Computed values

PET-MAD-S 1.6 (machine-learned potential) predicts that AlBNP in P3m1 (+0.8% biaxial strain in the (0001) plane) has a volume of 11.6 Å³/atom.

PBEsol gives B3 AlP (at a pressure of 8 GPa) a volume of 18.9 Å³/atom.

r2SCAN predicts that TiNbCo6 in P-6m2 has a volume of 11.4 Å³/atom.

r2SCAN gives LuAsO3 in R-3c a volume of 13.8 Å³/atom.

PET-MAD-S 1.6 (machine-learned potential) predicts that zinc-blende InP in F-43m (-0.75% uniaxial strain along [001]) has a volume of 25.7 Å³/atom. In the lab, unstrained InP (F-43m) shows a volume of 25.27 Å³/atom (diffraction).

PBEsol gives NbTiN2 in R3m a volume of 12.4 Å³/atom.

PBE+D3(BJ) gives ZnTe a volume of 28.2 Å³/atom. Experiment gives ZnTe (F-43m) a volume of 28.22 Å³/atom (diffraction).

PBEsol gives WGe in P-6m2 a volume of 15.6 Å³/atom.

PBEsol gives ordered Cs0.5Rb0.5Br in P4/mmm a volume of 43.6 Å³/atom.

PBE predicts that ordered In0.5Ga0.5N in P3m1 has a volume of 13.8 Å³/atom.

PBE predicts that rutile-type RuO2 (ε_[110] = +0.75%, uniaxial) has a volume of 10.8 Å³/atom. Measurements on unstrained RuO2 (P42/mnm) find a volume of 10.46 Å³/atom (diffraction).

r2SCAN predicts that Cs2AgBiBr6 in Fm-3m has a volume of 36.5 Å³/atom.

PET-OMat-S (machine-learned potential) predicts that layered LiRhO2 in R-3m (ε_[11-20] = -0.8%, uniaxial) has a volume of 9.6 Å³/atom.

PBEsol predicts that CsK2Bi in Fm-3m has a volume of 41.2 Å³/atom.

MEAM (force field) gives Pd a volume of 14.7 Å³/atom. In the lab, it shows a volume of 14.71 Å³/atom (diffraction).

r2SCAN gives TiNbCN in Pmm2 a volume of 10.8 Å³/atom.

PET-MAD-S 1.6+D3(BJ) (machine-learned potential) gives ZnGeN2 in R-3m a volume of 9.4 Å³/atom. In the lab, ZnGeN2 (Pna21) shows a volume of 11.40 Å³/atom (diffraction).

LDA predicts that B2 AuLu in Pm-3m has a volume of 20.4 Å³/atom. As measured, it has a volume of 21.35 Å³/atom (diffraction).

SCAN gives KZnP in P-6m2 a volume of 24.0 Å³/atom. Experimentally, KZnP (P63/mmc) has a volume of 24.48 Å³/atom (diffraction).

PET-OMat-S (machine-learned potential) gives wurtzite BP (ε_[0001] = +3%, uniaxial) a volume of 12.1 Å³/atom. Measurements on unstrained BP (F-43m) find a volume of 11.77 Å³/atom (diffraction).

PET-OMAD-S (machine-learned potential) predicts that carobbiite (KF) has a volume of 18.7 Å³/atom. As measured, it has a volume of 19.11 Å³/atom (diffraction).

AM05 gives Ba2CuO2Cl in R-3m a volume of 24.9 Å³/atom. Measurements on it find a volume of 24.99 Å³/atom (diffraction).

GFN1-xTB (tight binding) gives GaP (at a pressure of 1 GPa) a volume of 22.2 Å³/atom. As measured, GaP (F-43m) at ambient pressure has a volume of 20.24 Å³/atom (diffraction).

PET-OMat-S (machine-learned potential) gives half-Heusler TiNiGe a volume of 15.1 Å³/atom.

PBEsol predicts that RuAgRh2 in P3m1 has a volume of 14.2 Å³/atom.

PBEsol predicts that ordered Mg0.5Zn0.5O in R-3m has a volume of 9.5 Å³/atom.

LDA predicts that rock-salt CaO in Fm-3m (at 4 GPa) has a volume of 12.7 Å³/atom. In experiments on CaO (Fm-3m) at ambient pressure, the volume is 13.97 Å³/atom (293 K, diffraction).

PET-OMat-S (machine-learned potential) gives antifluorite Mg2Sn (under biaxial strain of +2% in the (001) plane) a volume of 26.8 Å³/atom. Experimentally, unstrained Mg2Sn (Fm-3m) has a volume of 25.73 Å³/atom (diffraction).

r2SCAN predicts that CsCl-type CuY has a volume of 20.8 Å³/atom.

WC gives Cr3Si-type Nb3Sb a volume of 18.0 Å³/atom. In the lab, it shows a volume of 18.24 Å³/atom (diffraction).

PBEsol gives CdTe (under biaxial strain of +2% in the (001) plane) a volume of 34.6 Å³/atom. Measurements on unstrained CdTe (F-43m) find a volume of 34.01 Å³/atom (diffraction).

r2SCAN predicts that TaN in P-62m has a volume of 11.4 Å³/atom. In experiments on it, the volume is 11.34 Å³/atom (diffraction).